Within GW (G0W0 from r2SCAN), Se [C222₁, orthorhombic] (under uniaxial strain of -1% in the [010] direction) is found to have a theoretical minimum vertical band gap of 2.124 eV. When unstrained Se (P3221) is measured, the smallest direct gap is 1.95 eV (at an unstated temperature).

Within DD-RSH-CAM, C5H4N2O2 [P21/m] (-3% uniaxial strain along [010]) is found to have a theoretical minimum vertical band gap of 6.513 eV.

Within HSE06+D3(BJ), C2H12Tl2N2 [P21/c] is found to have a theoretical minimum vertical band gap of 4.655 eV.

Ag3 As1 O4 [R3c, rhombohedral] was studied in HSE06 (remark: doubtful), where its theoretical minimum vertical band gap equals 1.423 eV. Experimentally, Ag3 As1 O4 (P-43n) has a band gap of 1.55 eV (powder, diffuse reflectance).

Within PBEsol0, Pt1 Se6 Sn1 Zr1 [P312, trigonal] is found to have a theoretical minimum vertical band gap of 2.100 eV.

BiInO3 [Pna21] (-0.8% uniaxial strain along [010]) was studied in HSE06, where its theoretical minimum vertical band gap equals 4.284 eV.

Na2 Se1 [P6₃/mmc, hexagonal] was studied in HSE12s, where its theoretical minimum vertical band gap equals 2.109 eV.

Mg3Zn4S5Se2 [R3m] was studied in HSE06, where its theoretical minimum vertical band gap equals 3.041 eV.